| Formula | Symmetry | System | Method | Remark | Result | lab value |
|---|---|---|---|---|---|---|
| tetragonal PbGeO2 | P4/nmm, no. 129 | - | r2SCAN | doubtful: it includes the strain energy of another functional's geometry | formation energy per atom -1.12 eV atom⁻¹ | - |
| SiGe | P-6m2 | -0.8% biaxial strain in the (0001) plane | r2SCAN | - | strain along the (0001) plane normal 0.217 % | - |
| trigonal ZrPCl | P3m1, no. 156 | biaxial ε_∥ = -2.4%, (0001) plane | HSE06 | - | calculated bandgap 2.28 eV | - |
| tetragonal Mg2GePBr3 | P4/mmm, no. 123 | - | PBE+D3 | - | calculated bandgap 0.00 eV | - |
| tetragonal ordered LiIn0.5Al0.5S2 | I-4, no. 82 | - | PBE | - | directional harmonic mean hole mass ⟨1/m_h*⟩⁻¹ 0.755 m₀ | - |
| α-Ti | - | biaxial ε_∥ = +0.8%, (0001) plane | LDA | - | wavenumber of the lowest-lying optical phonon at the Brillouin zone centre (negative if imaginary) 121.4 1/cm | - |
| cubic Ca3In | Fm-3m, no. 225 | - | r2SCAN | - | V/N 32.6 Å³ per atom | - |
| Ga2InAl2N5 | R3m | +1% biaxial strain in the (0001) plane | PBE | - | calculated smallest valence-to-conduction band gap at the same k-point 1.891 eV | - |
| orthorhombic LuVO3 | Imma, no. 74 | - | PBEsol | - | net magnetization 0.40 μB per atom | - |
| hexagonal Ta4WN5 | P-6m2, no. 187 | - | PET-OMat-S (machine-learned potential) | - | V/N 10.9 Å³ per atom | - |
| Cd3Zn3C2S2 | Cmm2 | - | PBE | - | density ρ 5.736 g/cm3; avg. NN distance r_NN 2.263 angstrom; cell parameter a 7.357 angstrom; b 8.142 angstrom; c-axis length 6.008 angstrom; mean distance between the sulfur site and the 4 closest atoms 2.607 angstrom | - |
| trigonal ordered ScIn0.5Ga0.5O3 | P-3m1, no. 164 | - | rSCAN | - | calculated bandgap 2.77 eV | - |
| Nb3ZrO8 | Cmmm | - | r2SCAN | - | V/N 10.4 Å³ per atom | - |
| γ-Fe2SiO4 | Fd-3m, no. 227 | - | SevenNet-l3i5 (machine-learned potential) | - | V/N 10.3 Å³ per atom | volume = 9.98 Å³/atom (293 K, diffraction) |
| tetragonal TaTiCN | P4/mmm, no. 123 | +1.8% shear, axes [001] and [100] | PBEsol | - | N(E) within ~0.2 eV of E_F 0.348 states/eV per atom; avg. Fermi velocity v_F 7.916 10⁵ m/s | - |
| monoclinic ordered Cd0.75Zn0.25S0.75Se0.25 | Pm, no. 6 | +0.75% [010] uniaxial strain | r2SCAN | - | calculated smallest valence-to-conduction band gap at the same k-point 1.657 eV | - |
| trigonal CdZnAsI | P3m1, no. 156 | - | PET-MAD-S 1.6+D3(BJ) (machine-learned potential) | without LO-TO splitting | highest-frequency Γ mode without LO–TO splitting 256 1/cm | - |
| trigonal Si7C | P3m1, no. 156 | - | PBE | - | cell parameter a 3.678 angstrom; c-axis length 12.21 angstrom; density ρ 2.421 g/cm3; avg. NN distance r_NN 2.191 angstrom; shortest bond length from C to its first coordination sphere 1.918 angstrom; longest C–X distance (X = first-shell neighbor) 1.918 angstrom | - |
| rhombohedral C | R-3, no. 148 | - | SCC-DFTB (tight binding) | - | V/N 5.6 Å³ per atom | C (Fd-3m): volume = 5.67 Å³/atom (323 K, diffraction) |
| rhombohedral ordered Ge0.4Si0.6C | R3m, no. 160 | - | optB88-vdW | - | V/N 12.3 Å³ per atom | - |
| trigonal Sc2GaN3 | P-3m1, no. 164 | biaxial ε_∥ = -1.5%, (0001) plane | HSE06 | - | calculated bandgap 1.93 eV | - |
| trigonal ordered Ge0.75Si0.25 | P3m1, no. 156 | biaxial ε_∥ = -1.5%, (0001) plane | PET-OMat-S (machine-learned potential) | - | V/N 22.3 Å³ per atom | - |
| GaB4P5 | Cm | - | GFN1-xTB (tight binding) | - | directional harmonic mean hole mass ⟨1/m_h*⟩⁻¹ 0.247 m₀ | - |
| PtCoGeSi | Pmc21 | - | PBE | - | calculated bandgap 0.00 eV | - |
| trigonal MgCo2O3 | P3m1, no. 156 | - | PBE | - | maximum local spin moment 2.547 μB | - |
| rock-salt NaBr | Fm-3m, no. 225 | uniaxial ε_[001] = +3%, ε_⊥ = 0 | GW (G0W0@PBE) | - | calculated smallest valence-to-conduction band gap at the same k-point 6.330 eV | unstrained NaBr (Fm-3m): band gap = 7.7 eV (single crystal) |
| tetragonal Na4Cd2CS2 | P4/mmm, no. 123 | - | PBEsol | - | N(E) within ~0.2 eV of E_F 0.396 states/eV per atom | - |
| trigonal Ta2TiCo9 | P-3m1, no. 164 | -1.2% [0001] uniaxial strain | PBE | - | V/N 11.7 Å³ per atom | - |
| TaN | P-62m | - | LDA | - | cell parameter a 5.150 angstrom; c-axis length 2.874 angstrom; density ρ 14.71 g/cm3; avg. NN distance r_NN 2.064 angstrom | a = 5.185, c = 2.908 Å (ε, hexagonal, powder, Debye-Scherrer X-ray diffraction), density = 14.1 g/cm³ (hexagonal, directly measured, not X-ray density) |
| 1T-SnSSe | - | under biaxial strain of +1% in the (0001) plane, other dimensions fixed | LDA | - | electron effective mass m* 0.30 m₀ | - |
| tetragonal MnFeNi6 | P4/mmm, no. 123 | - | MACE-MPA-0 (machine-learned potential) | - | G_VRH 99.39 GPa; Young's modulus E in the Hill approximation 255.3 GPa; elastic stiffness constant C11 289.1 GPa; elastic stiffness constant C12 151.1 GPa; elastic stiffness constant C13 153.2 GPa; elastic stiffness constant C33 282.5 GPa | - |
| hexagonal MoRu4 | P-6m2, no. 187 | under biaxial strain of +2% in the (0001) plane, other dimensions fixed | PBEsol | - | avg. NN distance r_NN 2.666 angstrom; shortest bond length from Ru to its first coordination sphere 2.640 angstrom; longest Ru–X distance (X = first-shell neighbor) 2.765 angstrom | - |